Compound, Symmetry, Case, Theory, Remark, Result, expt.
CdSe, -, 2D slab, DFT-r2SCAN, doubtful, ionization potential 6.1 eV, -
BaSrPt2As2, #164, -, DFT-PBEsol, -, lattice constant a 4.270 Å; lattice constant c 9.246 Å; density 8.700 g/cm³; mean distance to the nearest neighbour 2.765 Å; shortest distance from Pt to its first shell of neighbours 2.466 Å; longest distance from Pt to its first shell of neighbours 2.466 Å, -
wurtzite BP, #186, -, DFT-PBE, -, volume 12 Å³ per atom, BP (F-43m): volume 11.77 Å³/atom (diffraction)
Sc3InAlN5, #44, "ε_biax = +1.5% in the (001) plane, all other strains zero", DFT-PBE, -, mean distance to the nearest neighbour 2.199 Å; shortest distance from In to its first shell of neighbours 2.284 Å; longest distance from In to its first shell of neighbours 2.333 Å, -
demicheleite-(Cl) (BiSCl), #62, +1.5% [001] uniaxial strain, HSE06@PBE, -, theoretical band gap 2.5 eV, "unstrained BiSCl (SbSI type, Pnma): band gap 1.89 eV"
L12 Pd3Au, -, "ε_biax = +2% in the (110) plane, all other strains zero", DFT-PBE, doubtful, mean Fermi velocity 2.394 10⁵ m/s, -
ordered Mg0.5Cd0.5S, #160, "(0001) biaxial strain, ε = +2%", DFT-PBE, -, theoretical smallest direct gap 1.814 eV, -
R-Nb2O5, #12, +1% [100] uniaxial strain, HSE06@PBE, -, theoretical band gap 4.1 eV, Nb2O5 (phase not stated): band gap 3.4 eV (n-type)
InGa2P3, #146, external pressure of 3 GPa, GFN1-xTB (tight binding), -, volume 23 Å³ per atom, -
Ir, -, -, DFT-PBE, -, elastic constant C44 255.2 GPa, "C44 256 GPa (single crystal, 300 K)"
FeCoNi, #107, -, DFT-PBEsol, -, net moment 1.6 μB per atom, "Fe0.3333Co0.3333Ni0.3333 (alloy, Fm-3m): saturation moment per atom 1.7 μB (5 K, SQUID magnetometry)"
ReMoS2Se2, #156, -, DFT (LDA), -, density of states at the Fermi level 0.505 states/eV per atom, -
Gd3Cu3Bi4, #220, -, PBE+U, -, net moment 0.0 μB per atom, -
ZrMoN2, #164, -, DFT-r2SCAN, -, density of states within about 0.2 eV of the Fermi level 0.304 states/eV per atom; mean Fermi velocity 3.635 10⁵ m/s, -
Ga5InAsSb5, #25, -, DFT-PBEsol, -, density 5.561 g/cm³; mean distance to the nearest neighbour 2.625 Å; lattice constant a 4.317 Å; lattice constant b 4.328 Å; lattice constant c 18.33 Å; mean distance from the In site to its 4 nearest neighbours 2.715 Å, -
Si3C5, -, "2D slab, under an in-plane biaxial strain of -0.8%", DFT-r2SCAN, doubtful, electron affinity 4.2 eV, -
KCaLuH6, #187, -, DFT-PBEsol, -, hole mass (harmonic mean over directions) 0.770 m_e, -
willemite-II Si3N4, -, -, DFT-PBEsol, without LO-TO splitting, top optical phonon 921 cm⁻¹, Si3N4 (P63/m): highest zone-centre phonon 1047 cm⁻¹ (Raman)
BiAsSe2Te, -, "2D slab, under an in-plane biaxial strain of +2%", DFT-PBE, -, mean electron mass 0.09 electron masses, -
h-BN, P63/mmc, +0.75% biaxial strain in the (0001) plane, GFN1-xTB (tight binding), without LO-TO splitting, top optical phonon 1211 cm⁻¹, "unstrained BN (hexagonal, AA' stacking, P63/mmc): highest zone-centre phonon 1366 cm⁻¹ (Raman spectroscopy)"
Li2ZrWO6, #146, -, DFT-PBEsol, -, energy of formation -2.6 eV per atom, -
Mg2CdZn5O8, #160, "(0001) biaxial strain, ε = -0.75%", DFT-PBE, -, strain normal to the (0001) plane 0.561 %, -
ZrMo2HfSi4, #25, external pressure of 4 GPa, DFT-r2SCAN, -, volume 16 Å³ per atom, -
Be3MnCoZn3, P-4m2, -, MACE-MPA-0 (machine-learned potential), without LO-TO splitting, top optical phonon 417 cm⁻¹, -